Ca4MnO6 [R-3c] by r2SCAN -> maximum local magnetic moment 2.49 Bohr magnetons, saturation magnetization 0.00 T, ferromagnetic stabilization energy relative to the lowest competing magnetic order -4 meV per magnetic atom
MAX-phase AlTi$_2$N, B interstitial (B$_\text{i}$) by r2SCAN -> binding energy (BE) of one additional B atom -0.89 eV, volume occupied by a single inserted B atom 0.0 Å3, Δμ$_{tot}$ of the cell upon incorporation of a single B atom 0.00 Bohr magnetons
orthorhombic ZrCaO$_3$ [Pnma], Li interstitial (Li$_\text{i}$) by the study of a defect (r2SCAN, against HSE06's band edges, with one trapped carrier's self-interaction removed) -> defect formation energy for a midgap Fermi level, minimized over the allowed atomic chemical potentials -0.48 eV, interstitial E$_f$ at E$_F$ = E$_g$/2 (elemental chemical potential) -0.77 eV
B2 ScIr [Pm-3m] by r2SCAN -> r.m.s. velocity on the Fermi surface 6.92 10⁵ m/s, plasma energy along the a direction 3.62 eV, intraband plasma frequency for b-axis polarisation 3.62 eV, ω$_p$,c 3.62 eV
La2Zn17 [R-3m] by r2SCAN -> V/N 16 Å^3/atom [expt.: volume 16.89 Å³/atom (diffraction)]
Gd2ZrO5 [C2/c] by r2SCAN -> shear modulus μ 62 GPa, tensile modulus 164 GPa
rhodium boride (Rh$_3$B) [Pnma] by r2SCAN -> volumetric mass density 11.13 g/cm^3, energy relative to the most stable decomposition products 35 meV atom⁻¹, cohesion energy 5.81 eV per atom, total density of states (TDOS) at E$_F$ 1.23 per eV per atom
Bi2MgO4 [C2/m] by DD-RSH-CAM with spin-orbit coupling -> calculated bandgap difference (lowest direct − fundamental, DD-RSH-CAM) 0.57 eV
Ru4Ir3 [R-3m] by r2SCAN -> B$_0$ 356 GPa
bismuth aluminum oxide (BiAlO$_2$) [P6$_3$/mmc] by r2SCAN -> formation energy per atom -2.0 eV per atom
lanthanum mercury oxide (La$_2$HgO$_4$) [C2/m] by r2SCAN -> volumetric mass density 7.27 g/cm^3, energy relative to the most stable decomposition products -76 meV atom⁻¹, cohesion energy 5.63 eV per atom
barium gold germanide (BaAu$_3$Ge) [I4mm], (112) face by RPBE -> hydrogen adsorption energy calculated with the RPBE functional -0.02 eV, RPBE-calculated adsorption energy E$_{ads}$ for OH -0.18 eV, relative adsorption energy E$_{ad}$(H) − E$_{ad}$(OH) at the RPBE level 0.16 eV
lithium hafnium nitride (LiHf$_3$N$_4$) [I4/mmm], (100) face by r2SCAN -> specific surface energy 1.4 J/m2
lutetium indium nitride (Lu$_4$InN$_3$) [P6$_3$/mmc] by r2SCAN -> shear modulus μ 97 GPa, tensile modulus 233 GPa
YNiSn intermetallic [Pnma] by r2SCAN -> V/N 20 Å^3/atom [expt.: volume 20.30 Å³/atom (diffraction)]
γ-Ca$_2$SiO$_4$, Cl interstitial (Cl$_\text{i}$) by r2SCAN -> binding energy (BE) of one additional Cl atom -1.86 eV, volume occupied by a single inserted Cl atom 15.6 Å3, Δμ$_{tot}$ of the cell upon incorporation of a single Cl atom 1 Bohr magnetons
ordered Mg$_{0.25}$Zn$_{0.75}$O(010) surface [Cm] by the study of adsorption in HSE06+D4 (starting from r2SCAN's structures) -> ΔE$_{ads}$(CO) at the HSE06-D4 level -0.67 eV
dysprosium iridium oxide (Dy$_6$IrO$_{12}$) [R$\bar{3}$], (0001) face by r2SCAN+rVV10 (remark: 4f levels left out) -> χ (semilocal DFT) 5.21 eV, ionization potential (semilocal DFT) 6.16 eV
chromium rhodium zinc boride (CrRh$_{18}$Zn$_{10}$B$_8$) [P4/mbm] by r2SCAN -> B$_0$ 211 GPa
Na5P3O10 [C2/c] by r2SCAN+rVV10 -> shear modulus μ 27 GPa, tensile modulus 67 GPa
ZnSr$_2$Ge$_2$O$_7$ melilite by r2SCAN+rVV10 -> V/N 15 Å^3/atom [expt.: volume 14.75 Å³/atom (diffraction)]
Ho$_5$SbTe$_5$ [C2/m] by r2SCAN+rVV10 -> formation energy per atom -1.6 eV per atom
LiVP2Se6 [C2] by r2SCAN+rVV10 -> interlayer slip barrier per unit area 1.30 meV/Å², interlayer sliding barrier (at the harder gap if there are two) 1.30 meV/Å²
Cu2BeGeTe4 [I-4], neutral Te vacancy, Te-rich by r2SCAN+rVV10 -> E$_f$ 2.2 eV
sodium lead indium oxide (Na$_2$PbIn$_2$O$_6$) [C2/m] by r2SCAN -> hydrogenic donor binding energy 70.3 meV, donor Bohr radius 11.0 Å, total (electronic + ionic) dielectric constant ε$_0$ for screening of a point charge 9.4
Li3GdAs2 [P-3m1], (01-11) surface by r2SCAN -> specific surface energy 0.7 J/m2
ZnSc11W12O48 [P1] by r2SCANh -> formation energy per atom -2.8 eV per atom
ordered Cd$_{0.5}$Zn$_{0.5}$Te(110) surface [I$\bar{4}$2d] by the study of adsorption in HSE06+D4 (starting from r2SCAN+rVV10's structures) -> E$_{ads}$(O) from HSE06+D4 2.01 eV, E$_{ads}$(S) from HSE06+D4 0.53 eV, HSE06-D4 adsorption energy of O relative to that of S 1.479 eV
TmCu2Ge2 [I4/mmm], (112) surface by r2SCAN -> work function φ 4.4 eV
strontium magnesium tungsten oxide (Sr$_2$MgWO$_6$) [C2/m] by r2SCAN -> formation energy per atom -3.0 eV per atom
iron tantalum oxide (FeTaO$_4$) [I4$_1$md], (110) face by r2SCAN -> specific surface energy 1.1 J/m2
Ti4SnO10 [Cmmm] by HSE06 -> calculated minimum direct energy gap 3.52 eV